Calculated properties

With PBEsol, we obtain for Fe$_{2}$IP in R$\bar{3}$m a volume of 15.4 Å³/atom.
With PBE, we obtain for lonsdaleite germanium (at 1.5 GPa) a volume of 23.6 Å³/atom. Experiment gives Ge (Fd-3m) at ambient pressure a volume of 22.64 Å³/atom (298 K, diffraction).
Calculations on GdNdRh2Cd2 in Pnma with PBE+U yield a volume of 22.1 Å³/atom.
With SevenNet-0 (machine-learned potential), we obtain for Ga$_{2}$InP$_{3}$ in P3m1 a volume of 22.6 Å³/atom.
With PBEsol, we obtain for Al$_{3}$As$_{2}$Sb in Imm2 a volume of 24.8 Å³/atom.
With PBE, we obtain for silicon carbide in P6$_{3}$/mmc a volume of 8.4 Å³/atom. Experiment gives SiC (R3m) a volume of 10.35 Å³/atom (diffraction).
Calculations on HgZnSSe in P3m1 with LDA yield a volume of 23.0 Å³/atom.
Calculations on ordered Cd$_{0.5}$Zn$_{0.5}$S$_{0.5}$Se$_{0.5}$ in P3m1 with Stillinger-Weber (force field) yield a volume of 23.7 Å³/atom.
With PBE, we obtain for GaNd$_{3}$NiS$_{7}$ in P6$_{3}$ a volume of 21.9 Å³/atom.
Calculations on CrO$_{6}$W in P4/mmm with MACE-MPA-0 (machine-learned potential) yield a volume of 13.8 Å³/atom.
With PBEsol, we obtain for AuInSi in I4mm a volume of 19.1 Å³/atom.
With PET-MAD-S 1.6 (machine-learned potential), we obtain for Be$_{3}$Bi$_{2}$GaP in P$\bar{6}$m2 a volume of 20.3 Å³/atom.